{"compound": "ZrBaGe3O9", "space_group": "P-6c2", "method": "r2SCAN meta-GGA", "net magnetization [μ_B/atom]": 0.00}
{"compound": "Al2SmLaO6(0 0 1) slab", "space_group": "Pmn2_1", "method": "r2SCAN meta-GGA", "E_surf [J m⁻²]": 1.79}
{"compound": "La2O4(01-13) slab", "space_group": "P3_121", "method": "r2SCAN meta-GGA", "ionization potential (IP) [eV]": 4.78}
{"compound": "hP16-WB3", "method": "r2SCAN meta-GGA", "volume [Å³/atom]": 9.2}
{"compound": "Au2Ac(11-22) slab", "space_group": "P6/mmm", "method": "r²SCAN+rVV10", "work function φ [eV]": 3.14}
{"compound": "La3GaN", "space_group": "Pm-3m", "system": "(100) surface", "method": "r2SCAN meta-GGA", "E_surf [J m⁻²]": 0.83}
{"compound": "CdZn(NH2)F3", "space_group": "Pmn21", "method": "HSE06 hybrid DFT", "net magnetization [μ_B/atom]": 0.00}
{"compound": "LiMgMnIn14As16", "space_group": "C2", "method": "r2SCAN meta-GGA", "net magnetization [μ_B/atom]": 0.12}
{"compound": "CaNaOF", "space_group": "P4/mmm", "method": "TDDFT on the F centre (PBE0, in an embedded cluster)", "mean F-center absorption energy (TDDFT) [eV]": 4.01, "position of the lowest-energy component of the F-center band from time-dependent DFT [eV]": 3.70, "energy splitting ΔE of the F center's optical absorption band in TDDFT [eV]": 0.95}
{"compound": "monoclinic TaS3(1 0 -1) slab", "space_group": "P2_1/m", "method": "r²SCAN+rVV10", "E_surf [J m⁻²]": 0.20}
{"compound": "Cu21La24Sb32(0001) slab", "space_group": "R3", "method": "r2SCAN meta-GGA", "remark": "perhaps lowered by a distortion", "E_surf [J m⁻²]": 1.00}
{"compound": "WTe2", "space_group": "R3m", "method": "r²SCAN+rVV10", "net magnetization [μ_B/atom]": 0.00}
{"compound": "GaNiMg", "space_group": "P4/nmm", "method": "r2SCAN meta-GGA", "formation energy per atom [eV/atom]": -0.28}
{"compound": "LiAlV4O8", "space_group": "I-4", "method": "r²SCAN+U", "K_0 [GPa]": 167}
{"compound": "URb2Br6", "space_group": "P2_1/c", "method": "r²SCAN+U", "K_0 [GPa]": 7}
{"compound": "Mo3S3Br", "space_group": "R-3", "method": "r2SCAN meta-GGA", "ρ_calc [g/cc]": 5.53, "formation energy with respect to competing phases [meV/atom]": 11, "E_coh per atom [eV/atom]": 4.68, "density of states at the Fermi level [per eV per atom]": 0.63}
{"compound": "Sn3ZrO8", "space_group": "P-42_1m", "method": "HSE06 hybrid DFT", "calculated band gap E_g [eV]": 3.43}
{"compound": "Al5Ba3KSiO12Te", "space_group": "P2", "method": "r2SCAN meta-GGA", "formation energy per atom [eV/atom]": -3.12}
{"compound": "La2Pd", "space_group": "Fd-3m", "method": "r2SCAN meta-GGA", "volume [Å³/atom]": 29.5}
{"compound": "V4C3N", "space_group": "Pm-3m", "method": "r2SCAN meta-GGA", "volume [Å³/atom]": 8.9}
{"compound": "ZnN6", "space_group": "P2_1/c", "system": "C at the N position", "method": "the study of a defect (r²SCAN+rVV10, against HSE06's band edges)", "defect formation energy for a midgap Fermi level, minimized over the allowed atomic chemical potentials [eV]": 0.16}
{"compound": "Al10Sr3Si2(1 0 -2) slab", "space_group": "C2/m", "method": "r2SCAN meta-GGA", "E_surf [J m⁻²]": 0.72}
{"compound": "NiScP(1 1 2) slab", "space_group": "Pnma", "system": "no spin", "method": "r2SCAN meta-GGA", "E_surf [J m⁻²]": 1.72}
{"compound": "Ba2ScOsO6", "space_group": "Fm-3m", "method": "r2SCAN meta-GGA", "volume [Å³/atom]": 13.6}
{"compound": "scheelite SrWO4", "space_group": "I41/a", "method": "r²SCAN+rVV10", "K_0 [GPa]": 78, "measured": "bulk modulus = 63 GPa (scheelite, powder, ADXRD in diamond-anvil cell)"}
{"compound": "SnZn2SiAs4(1 0 2) slab", "space_group": "I-4", "method": "r2SCAN meta-GGA", "E_surf [J m⁻²]": 0.74}
{"compound": "Li29Mg2O(CN2)15(NH2)", "space_group": "Cm", "method": "r2SCAN meta-GGA", "formation energy per atom [eV/atom]": -0.78}
{"compound": "SnNa2S3(1 3 1) slab", "space_group": "C2/m", "method": "r²SCAN+rVV10", "E_surf [J m⁻²]": 0.42}
{"compound": "Lu5Co4Ge10", "space_group": "P4/mbm", "method": "r2SCAN meta-GGA", "K_0 [GPa]": 119}
{"compound": "Ba4GeO3", "space_group": "P2_1/m", "method": "r2SCAN meta-GGA", "volume [Å³/atom]": 24.4}
{"compound": "pre-perovskite TiPbO3", "system": "Al at the Ti position", "method": "the study of a defect (r²SCAN, against HSE06's band edges, with one trapped carrier's self-interaction removed)", "defect formation energy for a midgap Fermi level, minimized over the allowed atomic chemical potentials [eV]": 0.26, "acceptor PL peak energy [eV]": 1.60, "classical energy barrier to non-radiative capture at the defect [eV]": 0.60}
{"compound": "Ga2Yb3As2S2", "space_group": "R-3m", "method": "r2SCAN meta-GGA", "formation energy per atom [eV/atom]": -1.51}